Rb3Fe2Se4 (Pnma): theory against experiment

Volume
- calculated, r²SCAN+rVV10: 29.82 Å³/atom
- lab: 30.38 Å³/atom (294 K, diffraction)